DFT results

Se(Br) (2-fold site) in orthorhombic InCdBr3 (Pnma) (1 in 24) was studied in revPBE0, where its theoretical widest band gap in the vicinity of the Fermi level equals 2.070 eV, its theoretical energy separation between the highest filled and lowest empty states equals 2.070 eV, its net spin magnetic moment per cell equals 1 μ_B and its maximum local spin moment equals 0.352 μ_B. Within r2SCAN, Mn substituting for Li in Li3NbO4 (I-43m) (1 in 12) is found to have a theoretical widest band gap in the vicinity of the Fermi level of 1.133 eV and a theoretical energy separation between the highest filled and lowest empty states of 0.613 eV. N(O) in trigonal strontium zinc oxide (P3_121) (1 in 18) was studied in HSE06 (remark: doubtful), where its theoretical widest band gap in the vicinity of the Fermi level equals 2.255 eV. In experiments on SrZnO2 (Pnma), the band gap is 3.95 eV (nanostructure, optical absorption edge). trigonal GaAl3As4 (P3m1) was studied in B3PW91, where its theoretical widest band gap in the vicinity of the Fermi level equals 2.320 eV and its theoretical energy separation between the highest filled and lowest empty states equals 2.320 eV. Experiment gives Ga0.25Al0.75As (alloy, F-43m) a band gap of 2.0 eV (300 K, indirect, Schottky barrier photoresponse). I(Se) (site 1 of 2) in orthorhombic BeCdSe2 (Pna2_1) (1 in 16) was studied in r2SCAN+D3(BJ)-ATM (remark: doubtful: a missing or small moment may come from starting with too little spin, or none), where its theoretical widest band gap in the vicinity of the Fermi level equals 2.124 eV and its theoretical energy separation between the highest filled and lowest empty states equals 0.000 eV. Sc substituting for Bi in Bi2Ge3O9 (P63/m) (1 in 4) was studied in PBEsol, where its theoretical widest band gap in the vicinity of the Fermi level equals 3.090 eV and its theoretical energy separation between the highest filled and lowest empty states equals 3.090 eV. Within DD-r2SCANH, Ni(Cu) in CuAu-ordered copper aluminum diselenide (1 in 8) (remark: doubtful) is found to have a theoretical widest band gap in the vicinity of the Fermi level of 1.818 eV and a theoretical energy separation between the highest filled and lowest empty states of 1.818 eV. Experiment gives undoped CuAlSe2 (chalcopyrite, I-42d) a band gap of 2.67 eV. Cd(Pt) in tetragonal platinum(II) sulfide (1 in 16) was studied in HSE06, where its theoretical widest band gap in the vicinity of the Fermi level equals 1.387 eV and its theoretical energy separation between the highest filled and lowest empty states equals 1.387 eV. In the lab, undoped PtS (P42/mmc) shows an optical gap of 0.8 eV (298 K). A neutral Se vacancy (site 3 of 5) in MgZn5SSe5 (Cm) (36-atom cell) was studied in HSE06 (remark: doubtful: the k-mesh, or the interpolation on it, may be too coarse), where its theoretical widest band gap in the vicinity of the Fermi level equals 2.589 eV and its theoretical energy separation between the highest filled and lowest empty states equals 2.589 eV. As(Te) (next to 2 Mg and 2 Zn) in monoclinic MgZn3S2Te2 (Pm) (12.5% As) was studied in PBEsol (remark: doubtful: the moment doesn't fit the electron count, so bands are partly filled on this k-mesh), where its theoretical widest band gap in the vicinity of the Fermi level equals 0.405 eV and its theoretical energy separation between the highest filled and lowest empty states equals 0.000 eV. Within HSE06, Zn on the B site in NaBTiO₄ (I-4, no. 82) (1 in every 5 substituted) is found to have a theoretical widest band gap in the vicinity of the Fermi level of 5.625 eV, a theoretical energy separation between the highest filled and lowest empty states of 0.000 eV, a net spin magnetic moment per cell of 1 μ_B and a maximum local spin moment of 0.120 μ_B. Y(Sc) in rhombohedral Sc3IrO6 (R-3) (1 in 12) was studied in SOGGA, where its theoretical widest band gap in the vicinity of the Fermi level equals 1.951 eV and its theoretical energy separation between the highest filled and lowest empty states equals 1.951 eV. Si(B) (site 1 of 2) in orthorhombic manganese tetraborate (Cmcm) (1 in 16) was studied in PBEsol, where its theoretical widest band gap in the vicinity of the Fermi level equals 2.074 eV and its theoretical energy separation between the highest filled and lowest empty states equals 0.000 eV. O(i)^{×} in monoclinic In2GaSb3 (P2_1) (24-atom cell) was studied in r2SCANh, where its theoretical widest band gap in the vicinity of the Fermi level equals 0.646 eV and its theoretical energy separation between the highest filled and lowest empty states equals 0.646 eV. V(In)^{×} in tetragonal InGaAl2N4 (I-42m) (40-atom cell) was studied in HSE06, where its theoretical widest band gap in the vicinity of the Fermi level equals 0.995 eV, its theoretical energy separation between the highest filled and lowest empty states equals 0.872 eV, its net spin magnetic moment per cell equals 3 μ_B and its maximum local spin moment equals 0.556 μ_B. Cr(Zn) in wurtzite zinc sulfide (P6_3mc) (12.5% Cr) was studied in optB88-vdW, where its theoretical widest band gap in the vicinity of the Fermi level equals 0.828 eV and its theoretical energy separation between the highest filled and lowest empty states equals 0.000 eV. Measurements on undoped ZnS (2H, P63mc) find a band gap of 3.91 eV (2 K, gap at Gamma). Pt(Sn) in ilmenite-type calcium stannate (1 in 8) was studied in HSE06, where its theoretical widest band gap in the vicinity of the Fermi level equals 4.142 eV and its theoretical energy separation between the highest filled and lowest empty states equals 4.142 eV. In experiments on undoped CaSnO3 (R-3), the band gap is 4.4 eV (powder, optical absorption). Si substituting for Al in ZnCrAlS4 (Imma) (1 in 4) was studied in MS-PBEl, where its theoretical widest band gap in the vicinity of the Fermi level equals 1.106 eV and its theoretical energy separation between the highest filled and lowest empty states equals 0.000 eV. In substituting for Sn (next to 2 S and 4 Se) in Sn3GeS3Se5 (Pm) (1 in 6) was studied in HSE06+D3(BJ), where its theoretical widest band gap in the vicinity of the Fermi level equals 0.843 eV and its theoretical energy separation between the highest filled and lowest empty states equals 0.000 eV. V(O)^{×} (site 4 of 5) in triclinic Li2UMo2O10 (P-1) (30-atom cell) was studied in r2SCAN, where its theoretical widest band gap in the vicinity of the Fermi level equals 2.398 eV and its theoretical energy separation between the highest filled and lowest empty states equals 0.394 eV. A vanadium dopant on an In site in thortveitite-type indium disilicate (1 in 6) was studied in PBEsol (remark: doubtful), where its theoretical widest band gap in the vicinity of the Fermi level equals 2.538 eV. Se substituting for Cu in chalcopyrite CuAlS2 (I-42d) (1 in 8) was studied in HSE06, where its theoretical widest band gap in the vicinity of the Fermi level equals 2.498 eV and its theoretical energy separation between the highest filled and lowest empty states equals 0.000 eV. Measurements on undoped CuAlS2 (I-42d) find a band gap of 3.45 eV. Within DD-RSH-CAM, V(Ca)^{×} in tetragonal calcium molybdate (I4_1/amd) (48-atom cell) (remark: doubtful) is found to have a theoretical widest band gap in the vicinity of the Fermi level of 3.585 eV. In the lab, undoped CaMoO4 (I41/a) shows a band gap of 3.87 eV (powder, optical band gap). Within HSE06, Hg(Zn)^{×} (site 1 of 5) in rhombohedral CdHgZn5Te7 (R3m) (42-atom cell) is found to have a theoretical widest band gap in the vicinity of the Fermi level of 1.287 eV and a theoretical energy separation between the highest filled and lowest empty states of 1.287 eV.